Experiment gives BaBr2 (Pnma) a volume of 33.90 Å³/atom (diffraction). When fluorite-type barium dibromide (Fm3̄m) is calculated with PBEsol+D3, the volume is 36.4 Å³ per atom.

We ran r²SCAN on tetragonal Ta₅Nb₃Pt₄ (I4mm) and found that its volume is 17.2 Å³ per atom.

We ran LDA on monoclinic In₂Ga₂SSe₃ (Cm) and found that its volume is 25.1 Å³ per atom.

We ran GFN1-xTB (tight binding) on TiSi3C4 (P3m1) (+0.8% uniaxial strain along [0001]) and found that its volume is 11.4 Å³ per atom.

When tetragonal Ti₂NbWAl₂ (I4mm) is calculated with MACE-MPA-0 (machine-learned potential), the volume is 16.5 Å³ per atom.

When HfO2 (P21/c) is measured, the volume is 11.53 Å³/atom (diffraction). When HfO2 (Pca21) is calculated with PBEsol, the volume is 10.9 Å³ per atom.

When monoclinic Ag₂HgSiOTe₃ (Cm) is calculated with HSE06, the volume is 28.9 Å³ per atom.

When monoclinic W₄CuAgAl₆ (C2/m) is calculated with HSE06, the volume is 15.0 Å³ per atom.

When Ti3BC3 (P4/mmm) is calculated with r²SCAN, the volume is 9.9 Å³ per atom.

When tetragonal AlCoB (P4/nmm) is calculated with PET-OMat-S (machine-learned potential), the volume is 10.3 Å³ per atom.

We ran r²SCAN on orthorhombic Ti₂Ni₃Pd₃ (C222) and found that its volume is 13.2 Å³ per atom.

When orthorhombic Mg₂CdSe₂Te (Cmc2₁) is calculated with r2SCAN+D4, the volume is 28.9 Å³ per atom.